First-principles data

PET-OMAD-S (machine-learned potential) predicts that monoclinic Al2TaSbO8 (#3) (remark: without LO-TO splitting) has a highest zone-center phonon of 823 cm⁻¹.
CHGNet 0.3.0 (machine-learned potential) gives half-Heusler lithium zinc phosphide (remark: without LO-TO splitting) a highest zone-center phonon of 197 cm⁻¹. As measured, LiZnP (F-43m) has a highest zone-centre phonon of 363 cm⁻¹ (Raman scattering).
SevenNet-0 (machine-learned potential) predicts that CaFe2OS2 (Pmmn) (remark: without LO-TO splitting) has a highest zone-center phonon of 527 cm⁻¹.
SevenNet-l3i5+D3(BJ) (machine-learned potential) gives tetradymite-type Sb2SeTe2 (R-3m) (+2% biaxial strain in the (0001) plane, other dimensions held) (remark: without LO-TO splitting) a highest zone-center phonon of 175 cm⁻¹. Experimentally, unstrained Sb2SeTe2 (rhombohedral tetradymite-type, R-3m) has a highest zone-centre phonon of 168 cm⁻¹ (300 K, polarised micro-Raman).
PET-OMat-S (machine-learned potential) gives zinc-blende gallium(III) antimonide (#216) (remark: without LO-TO splitting) a highest zone-center phonon of 212 cm⁻¹. Experimentally, it has a highest zone-centre phonon of 226 cm⁻¹ (by Raman scattering, on a bulk sample).
DFT-PBE predicts that trigonal Sr2H3I (#164) (+1% uniaxial deformation along [1-100]) (remark: without LO-TO splitting) has a highest zone-center phonon of 919 cm⁻¹.
SevenNet-0+D3(BJ) (machine-learned potential) predicts that trigonal InAlPAs (#156) ((0001) biaxial strain, ε = -0.5%) (remark: without LO-TO splitting) has a highest zone-center phonon of 399 cm⁻¹.
PET-OMat-S (machine-learned potential) predicts that rhombohedral germanium(II) selenide (remark: without LO-TO splitting) has a highest zone-center phonon of 168 cm⁻¹. In experiments on GeSe (gamma, hexagonal layered, P63mc), the highest zone-centre phonon is 269 cm⁻¹ (Raman spectroscopy).
DFT-PBEsol predicts that orthorhombic calcium dibromide (+1% uniaxial deformation along [010]) (remark: without LO-TO splitting) has a highest zone-center phonon of 210 cm⁻¹.
DFT (LDA) gives hexagonal tungsten(IV) sulfide (WS2) (#194) (lattice fixed to that of WSe2) (remark: without LO-TO splitting) a highest zone-center phonon of 412 cm⁻¹. Experiment gives WS2 (P63/mmc) a highest zone-centre phonon of 438 cm⁻¹ (at 300 K, by infrared reflectance, on a pressed pellet).
DFT-PBE predicts that NiAs-type titanium monoarsenide (#194) (remark: without LO-TO splitting) has a highest zone-center phonon of 271 cm⁻¹.
MACE-MPA-0 (machine-learned potential) predicts that tetragonal ordered Si0.5Ge0.25Sn0.25 (#115) (-1% uniaxial deformation along [001]) (remark: without LO-TO splitting) has a highest zone-center phonon of 320 cm⁻¹.
DFT-PBEsol gives orthorhombic ordered Ge0.375Si0.625 (#25) ((001) biaxial strain, ε = +3%) (remark: without LO-TO splitting) a highest zone-center phonon of 451 cm⁻¹.
MACE-MPA-0 (machine-learned potential) gives orthorhombic Ag5In3Sb4 (#25) (remark: without LO-TO splitting) a highest zone-center phonon of 126 cm⁻¹.
DFT-PBE predicts that orthorhombic calcium dichloride (#58) ((010) biaxial strain, ε = -2.4%) (remark: without LO-TO splitting) has a highest zone-center phonon of 241 cm⁻¹.
DFT-PBE gives gamma-titanium monoaluminide (#123) (+2% uniaxial deformation along [100], cell otherwise fixed) (remark: without LO-TO splitting) a highest zone-center phonon of 288 cm⁻¹.
DFT-PBE gives ScTaO4 (P-4m2) (remark: without LO-TO splitting) a highest zone-center phonon of 670 cm⁻¹.
SevenNet-l3i5 (machine-learned potential) predicts that Hg2Zn3O5 (R3m) (remark: without LO-TO splitting) has a highest zone-center phonon of 539 cm⁻¹.
PET-MAD-S 1.6 (machine-learned potential) predicts that orthorhombic Al2NP (#26) (remark: without LO-TO splitting) has a highest zone-center phonon of 659 cm⁻¹.
MACE-MPA-0 (machine-learned potential) predicts that orthorhombic SrHgPI (#25) (lattice fixed to that of SrHgPBr) (remark: without LO-TO splitting) has a highest zone-center phonon of 313 cm⁻¹.
PET-OMat-S (machine-learned potential) predicts that monoclinic ZnAl6SiN8 (#6) (remark: without LO-TO splitting) has a highest zone-center phonon of 851 cm⁻¹.
DFT-PBE gives rhombohedral NaNbS3 (#161) (remark: without LO-TO splitting) a highest zone-center phonon of 447 cm⁻¹.
PET-OMat-S (machine-learned potential) gives hexagonal PtCuGa6 (#187) (remark: without LO-TO splitting) a highest zone-center phonon of 179 cm⁻¹.
MACE-MPA-0 (machine-learned potential) predicts that rhombohedral lanthanum aluminium oxide (#167) (+2.25% uniaxial deformation along [11-20], cell otherwise fixed) (remark: without LO-TO splitting) has a highest zone-center phonon of 690 cm⁻¹.